HSE06 hybrid DFT predicts that Y2SnSe in I41/amd has a computed band gap E_g of 0.0 eV. When BaCu2Se2 (Pnma) is measured, the optical gap is 1.8 eV (roughly, at room temperature, by optical transmission and diffuse reflectance, on a polycrystal). HSE06 hybrid DFT predicts that BaCu2Se2 in Pnma has a computed band gap E_g of 1.7 eV. r2SCAN meta-GGA gives HfIr3B4 in P63/m a computed band gap E_g of 0.0 eV. HSE06 hybrid DFT predicts that La2Pd2O7 in Fd-3m has a computed band gap E_g of 2.1 eV. r2SCAN meta-GGA gives Gd2ZrO5 in Pnma a computed band gap E_g of 3.5 eV. In experiments on CaIn2O4 (orthorhombic, Pnma), the band gap is 3.88 eV (powder, diffuse reflectance). HSE06 hybrid DFT gives CaIn2O4 in Fd-3m a computed band gap E_g of 3.6 eV. r²SCAN+rVV10 predicts that MnRhAl2 in P4/mmm has a computed band gap E_g of 0.0 eV. HSE06 hybrid DFT gives Hg19As10Br18 in P-1 a computed band gap E_g of 1.8 eV. r²SCANh predicts that NaAg15Al16Se8S24 in P1 has a computed band gap E_g of 3.0 eV. HSE06 hybrid DFT predicts that Ti4Al3C6 in P63/mmc has a computed band gap E_g of 0.0 eV. r²SCAN+rVV10 predicts that Cs2SnP2 in Ibam has a computed band gap E_g of 1.6 eV. As measured, Ag2ZnSiS4 (Pc) has a band gap of 3.28 eV (monoclinic, direct). an optimally tuned hybrid with spin-orbit coupling predicts that wurtzite-kesterite Ag2ZnSiS4 has a computed band gap E_g of 3.5 eV. r2SCAN meta-GGA gives HoNiIn4 in Cmcm (remark: 4f levels left out) a computed band gap E_g of 0.0 eV. r2SCAN meta-GGA predicts that CaLa2Rh4Ge3 in P-4m2 has a computed band gap E_g of 0.0 eV. Experimentally, SrNdCuS3 (Pnma) has a band gap of 1.94 eV (powder, diffuse reflectance). HSE06 hybrid DFT predicts that SrNdCuS3 in Pnma (remark: 4f levels left out) has a computed band gap E_g of 2.1 eV. HSE06 hybrid DFT gives Sr2Y2Hf2O9 in P-3c1 a computed band gap E_g of 5.5 eV. HSE06 hybrid DFT predicts that BaSrInNbO6 in F-43m has a computed band gap E_g of 5.3 eV. DD-r²SCANH with spin-orbit coupling gives RbCuO2 in Cmcm a computed band gap E_g of 4.5 eV. an optimally tuned hybrid with spin-orbit coupling predicts that Rb2SiTe5 in I4/mcm has a computed band gap E_g of 1.1 eV. HSE06 hybrid DFT gives double perovskite Ba2InNbO6 a computed band gap E_g of 5.1 eV. HSE06 hybrid DFT predicts that Sr16Sc7GaW8O48 in P-1 has a computed band gap E_g of 1.0 eV. PBE0 gives Ba3SrLa8F32 in Cm (no spin) a computed band gap E_g of 9.9 eV. HSE06 hybrid DFT gives GeSiO4 in Cmmm a computed band gap E_g of 5.3 eV. r²SCANh gives diamond-cubic Ge a computed band gap E_g of 0.9 eV. When PbLaCuS3 (orthorhombic) is measured, the band gap is 1.5 eV (single crystal, approximate value). HSE06 hybrid DFT gives PbLaCuS3 in Pnma a computed band gap E_g of 2.3 eV. In experiments on SiTe (amorphous), the optical gap is 1.24 eV (mobility edge to mobility edge transition, pump-probe reflectivity). HSE06 hybrid DFT predicts that SiTe in Cmcm has a computed band gap E_g of 0.0 eV. Measurements on BaGa2SiS6 (alloy, R3) find a band gap of 3.75 eV. G0W0 with spin-orbit coupling gives BaGa2SiS6 in P1 a computed band gap E_g of 4.3 eV. r²SCAN0 predicts that Pd8Pt7RuF48 in R-3 has a computed band gap E_g of 3.5 eV. r2SCAN meta-GGA gives Sc2SiTe in R-3m a computed band gap E_g of 0.0 eV. HSE06 hybrid DFT gives Hf3SiN2 in P63/mmc a computed band gap E_g of 0.0 eV. In experiments on LiAlSe2 (Pna21), the band gap is 3.6 eV (powder, optical band gap). r²SCAN+rVV10 predicts that LiAlSe2 in Pna21 has a computed band gap E_g of 3.8 eV. r2SCAN meta-GGA predicts that Ba2Mn2Bi2O in P63/mmc has a computed band gap E_g of 0.9 eV.